Crystal, Symmetry, Case, Theory, Remark, Theoretical electronic band gap [eV], measured
TaCoAgZn, "P4mm, #99", pressurized to 8 GPa, revPBE, -, 0.00, -
defect chalcopyrite ZnAl2Se4, -, -, HSE06@PBE, -, 3.03, "band gap 3.68 eV (single crystal, 10 K, direct, from A exciton series limit, E||c, excitonic reflection spectra)"
rutile ZnF2, -, -, HSE06, -, 6.05, band gap 7.0 eV
CdZnSeS, "Pmm2, #25", -2% equibiaxial strain in (001), GW (G0W0@PBE), -, 1.60, "Cd0.5Zn0.5S0.5Se0.5 (wurtzite, P63mc): band gap 2.43 eV (film, 300 K, optical transmission)"
Hg2SeTe, P2, -, PBE, -, 0.41, -
Mg2CdZnO4, "C2/m, #12", +2% equibiaxial strain in (100), r2SCAN, -, 1.25, -
KLiTa2O6, "Pmm2, #25", -, LAK, -, 2.87, -
InGaAlN3, "Cm, #8", -, PBE+D3(BJ), -, 0.98, -
IrCu2Ni, "P3m1, #156", -, PBEsol, -, 0.00, -
fcc Cu, -, -, LAK, -, 0.00, "band gap 0 eV (a metal, no gap)"
GaAlPAs, "Pmm2, #25", under uniaxial strain of -1.6% in the [010] direction, PBEsol, -, 0.99, -
HfTiSi2O8, Pmmm, -1.5% biaxial strain in the (010) plane, r2SCAN, -, 1.92, -
MoWTe3S, -, sheet, HSE06, -, 1.44, -
CdHgSe2, "P-4m2, #115", -, r2SCAN+rVV10, doubtful: the gap is so narrow that the bands may be crossed or inverted, 0.12, -
InTaO4, Cmc21, -, PBE, -, 2.12, -
2H-WSSe, -, sheared by +5.4% between the [0001] and [11-20] axes, HSE06, -, 1.28, "WSSe (P3m1): optical gap 1.89 eV (film, 1 layer, 4 K, reflectance contrast and photoluminescence)"